## InBAl8As6Sb4 [#6]
r2SCAN+rVV10 results
remark: doubtful: it includes the strain energy of another functional's geometry
BAl4As3Sb2–InAl4As3Sb2 mixing energy (R3m endmembers as reference): -13.49 meV atom⁻¹

## SnTi3 [#221], neutral V(Sn), 32-atom cell, Sn-rich
PBEsol results
formation energy: 3.59 eV

## LiGaO2 [Pna21], (100) surface, 5.4 Å film
LDA results
CBM depth below vacuum: 2.86 eV

## Ge2Si3 [C2/m], (001) surface, 5.4 Å film, hydrogen-capped
LDA results
CBM depth below vacuum: 3.32 eV

## MoWSi4 [#12]
r2SCAN results
DOS within ~0.4 eV of EF: 0.095 states/eV per atom

## NbTaP2 [#44]
AM05 results
remark: doubtful: it includes the strain energy of another functional's geometry
formation energy per atom: -1.06 eV per atom

## Sn2Si3C4Ge [P3m1], N substituting for C (next to 3 Si and 1 Sn), 1 in 16
r2SCAN results
DOS within ~0.4 eV of EF: 0.106 states/eV per atom

## spinel cadmium aluminum oxide [#227], Zn(Cd), 1 in 8
PBE results
a: 8.440 Å
average bond length at the dopant site (4 nearest neighbors): 2.001 Å
relative change in mean atomic volume: -1.230 %

## A15 triniobium germanide, neutral V(Nb), 32-atom cell
PBE results
remark: doubtful
DOS within ~0.4 eV of EF: 0.952 states/eV per atom

## Y4AsPS3 [#187]
PBEsol results
bulk modulus: 71 GPa

## ThTe2I2 [C2/m], sheet, 2 layers
rVV10 results
theoretical Eg (direct): 0.960 eV

## indium(II) sulfide [#58]
HSE06 results
theoretical VBM–CBM gap: 2.30 eV
experiment: band gap 1.9 eV (single crystal, 300 K, optical measurements)

## PbTiSr2O6 [#99]
PBE results
density: 6.023 g/cm3
average nearest-neighbor distance ⟨dNN⟩: 2.086 Å
a: 5.722 Å
average bond length from Sr to its 12 closest atoms: 2.985 Å

## PdTiGe [#189], (10-10) facet, 18.9 Å film
PBEsol results
average nearest-neighbor distance ⟨dNN⟩: 2.536 Å
height difference between the highest and lowest nuclei in the film: 17.48 Å
minimum distance between any two atoms: 2.430 Å

## ditantalum pentoxide [#65], (0 1 0) facet, 6.6 Å film
PBEsol results
theoretical Eg (direct): 2.849 eV
experiment: bulk Ta2O5 (Amm2): band gap 4.0 eV (powder, diffuse reflectance)

## SnZrS2Se2 [#6], 2D slab, 1 layer
PBE+D3(BJ) results
remark: doubtful
electron work function: 5.82 eV

## SnFe3 [#225]
LDA results
theoretical VBM–CBM gap: 0.00 eV

## YPtCd [I4mm], (110) surface, 12.9 Å film
PET-OMat-S (machine-learned potential) results
specific surface energy: 0.80 J m⁻²

## In2AlAs2Sb [Imm2], (010) surface, 4.3 Å film
LDA results
ionization potential: 4.97 eV

## AlAgLi2 [#216], neutral Al(Li) (next to 4 Al and 4 Li), 32-atom cell
PBEsol results
mean outward relaxation of the nearest neighbours around the defect: 0.020 Å
maximum host-atom displacement: 0.027 Å

## TiSSe [#156], 2D slab, 1 layer
LDA results
remark: doubtful
electron work function: 5.68 eV

## Ca3Ag3AsP2 [P3], neutral P vacancy (next to 6 Ag and 3 Ca), 27-atom cell, from the pure elements
MACE-MPA-0 (machine-learned potential) results
formation energy: 1.64 eV

## AlInPAs [#160], neutral V(As) (next to 3 Al and 1 In), 32-atom cell, from the pure elements
r2SCAN+D3(BJ)-ATM results
remark: doubtful: it includes the strain energy of another functional's geometry
formation energy: 4.14 eV

## SnZnSi2O7 [#5], Sb(Si), 1 in 6
r2SCAN+rVV10 results
remark: doubtful: it includes the strain energy of another functional's geometry
energy of substitution: 6.68 eV